Simulation summary

MgHg2Zn3Se6 (Cm) was studied in HSE06@PBE, where its calculated band gap Eg equals 1.26 eV.

BaSrGeS4 (P2_1/m) (uniaxial strain ε = -2.4% along [100]) was studied in B1WC, where its calculated direct band gap equals 3.721 eV.

Within SevenNet-l3i5 (machine-learned potential), RuRh2Al3 (P-3m1) is found to have a compression modulus of 197 GPa.

Sc6Sb4SeS (C2) was studied in PET-MAD-S 1.6 (machine-learned potential), where its lowest zone-center optical phonon frequency (negative if imaginary) equals 70.10 cm-1.

Sc2MnAgC (P4/mmm) was studied in GGA-PBEsol, where its average volume per atom equals 15.4 Å3/atom.

Ga (R-3m) was studied in HSE, where its average volume per atom equals 18.5 Å3/atom. In experiments on Ga (Cmcm), the volume is 18.68 Å³/atom (257 K, diffraction).

MnPt (Pmma) was studied in GGA-PBEsol, where its net magnetic moment μ equals 0.00 μB/atom.

Within PBEsol+D3(BJ), ordered Cd0.2Zn0.8S0.4Se0.6 (Imm2) is found to have an orientationally averaged effective hole mass (harmonic average) of 0.306 m_e.

Au2SiSe3 (Cmc2_1) was studied in WC (remark: doubtful: it includes the strain energy of another functional's geometry), where its heat of formation equals 0.00 eV/atom.

AuAlGeSe4 (I-4) was studied in GGA-PBEsol, where its Debye temperature from elastic constants equals 213.2 K.

Within TASK, AlGaTeSSe (Pc) (under +2.25% shear between [100] and [010]) is found to have a calculated direct band gap of 2.839 eV.

YAgSe2 (C2/m) (+1.5% biaxial strain in the (100) plane) was studied in r²SCAN (remark: doubtful), where its effective mass of electrons equals 1.03 m_e.

In3Ag2Co2Sb3 (P3m1) (on the lattice of In3Cu2Co2Sb3) was studied in DFT-LDA, where its density of states within about 0.2 eV of the Fermi energy equals 0.484 states/eV per atom.

SnZrSe4 (C2/m) was studied in r²SCAN+rVV10, where its average distance from the Zr site to its 6 nearest neighbors equals 2.708 Å.

Mn2B (I4/mcm) was studied in WC (remark: doubtful: it includes the strain energy of another functional's geometry), where its heat of formation equals -0.47 eV/atom. As measured, Mn2B (I4/mcm) has a formation enthalpy of -0.316 eV/atom (tetragonal, 298 K).

Within r²SCAN, TiMn4In (F-43m) (remark: doubtful) is found to have a calculated density of 6.319 g/cc, an average nearest-neighbor distance of 2.735 Å, a lattice parameter a of 7.380 Å and an average distance from the Mn site to its 6 nearest neighbors of 2.609 Å.